Computed values

crystal & space group & system & expt. & functional & result \\
\hline
PbSiTe3 & P-31m & - & - & r2SCAN+rVV10 & average DOS within approximately ±0.4 eV of the Fermi level 0.471 states/eV per atom; max. Γ phonon freq. (computed cell) 449.3 cm⁻¹ \\
L10 NiPt & P4/mmm & - & Ni0.5Pt0.5 (alloy, Fm-3m): ordered moment = 0.28 μB (for Ni, magnetic diffuse neutron scattering) & r2SCAN+SOC & average DOS within approximately ±0.4 eV of the Fermi level 1.087 states/eV per atom; largest local spin magnetic moment μ$_{spin}$ 0.877 μB; maximum absolute site-resolved orbital moment m$_{orb}$ 0.071 μB \\
trigonal Ca3 Nb1 O9 Sn2 & P$\bar{3}$m1 & - & - & r2SCAN meta-GGA & average DOS within approximately ±0.4 eV of the Fermi level 0.384 states/eV per atom \\
tetragonal Ge1 Pb1 Te4 & I422 & - & - & rMS-RPBEl & average DOS within approximately ±0.4 eV of the Fermi level 0.252 states/eV per atom \\
trigonal C1 Ge8 Sn3 & P3m1 & - & - & DFT (PBEsol) & average DOS within approximately ±0.4 eV of the Fermi level 0.213 states/eV per atom \\
MgCu2Zn3 & Cmmm & - & - & r2SCAN+SOC & average DOS within approximately ±0.4 eV of the Fermi level 0.274 states/eV per atom \\
tetragonal Ca3 N6 W2 & I4/mmm & -1.2% biaxial strain in the (001) plane & - & MS2 & average DOS within approximately ±0.4 eV of the Fermi level 0.093 states/eV per atom \\
tetragonal Al1 Pd1 Rh1 Ta1 & I4/mmm & - & - & rSCAN & average DOS within approximately ±0.4 eV of the Fermi level 0.411 states/eV per atom \\
monoclinic N6 Nb1 Ti2 Zr3 & C2/m & - & - & DFT (PBEsol) & average DOS within approximately ±0.4 eV of the Fermi level 0.412 states/eV per atom; modulus of rigidity (Hill average) 169.3 GPa; Hill Young's modulus E$_H$ 423.8 GPa; max. Γ phonon freq. (computed cell) 610.9 cm⁻¹; energy relative to the composition-weighted average of ZrNbN$_2$ and ZrTiN$_2$ in their P4/mmm forms -6.565 meV atom⁻¹; Hill-averaged Poisson ratio 0.251 \\
monoclinic Au2 Ti1 & P2/m & - & - & HSE06 hybrid DFT & average DOS within approximately ±0.4 eV of the Fermi level 0.499 states/eV per atom; spin polarization around the Fermi energy 28.83 %; largest local spin magnetic moment μ$_{spin}$ 1.343 μB \\
TaNb3Mo3Pt & Pmmm & - & - & DFT-LDA & average DOS within approximately ±0.4 eV of the Fermi level 0.746 states/eV per atom \\
monoclinic Pd2 Ta1 & C2/m & - & - & rVV10 & average DOS within approximately ±0.4 eV of the Fermi level 0.593 states/eV per atom \\